Simulation summary

ZnFeC2O6 in R-3 by PBE0 → calculated band gap 0.00 eV
B20 FeSi, +0.8% biaxial strain parallel to (001) by HSEsol → calculated smallest valence-to-conduction band gap at the same k-point 1.460 eV [measured: unstrained FeSi (cubic FeSi (B20), P213): smallest direct gap 0.07 eV (single crystal, 7 K, spectroscopic ellipsometry)]
α-SnSe, -0.8% biaxial strain parallel to (100) by LDA → strain energy E_s 0.991 meV per atom, average in-plane normal stress (+ tensile, − compressive) -0.777 GPa
4H-SiC in P6_3mc by PBE → mean atomic volume 10.5 A^3/atom [measured: SiC (R3m): volume 10.34 Å³/atom (diffraction)]
Ga3AlO6 in R3, +0.8% biaxial strain in the (0001) plane by PBEsol → hole conductivity effective mass (directional harmonic mean) 1.574 m₀, strain energy E_s 1.778 meV per atom, average in-plane normal stress (+ tensile, − compressive) 3.780 GPa
PbGe4Si7 in Cm by SevenNet-0 (machine-learned potential) (remark: without LO-TO splitting) → top zone-centre optical mode 411 cm-1
Sn2S3Se in P3m1 by PBE+D3(BJ) → electron effective mass m* 0.33 m₀
AgInCr2O8 in I-4, +1.6% biaxial strain parallel to (001) by optB88-vdW (remark: doubtful) → calculated band gap 0.46 eV
VS2 in P-3m1 by vdW-DF-C09 (remark: without LO-TO splitting) → top zone-centre optical mode 441 cm-1 [measured: highest zone-centre phonon 390 cm⁻¹ (powder, 5 K, far-infrared absorption in a CsI pellet)]
AlBP2 in P-6m2, same cell size and shape as AlBAs2 by PBE+D3(BJ) → DOS within ~0.4 eV of E_F 0.391 states/eV per atom
Mg2AsI in R3m, +3% biaxial strain parallel to (0001) by GW (G0W0@PBE) → calculated smallest valence-to-conduction band gap at the same k-point 1.561 eV
MgLaLuO4 in I4mm, at 6 gigapascals by MS2 → electron effective mass m* 0.52 m₀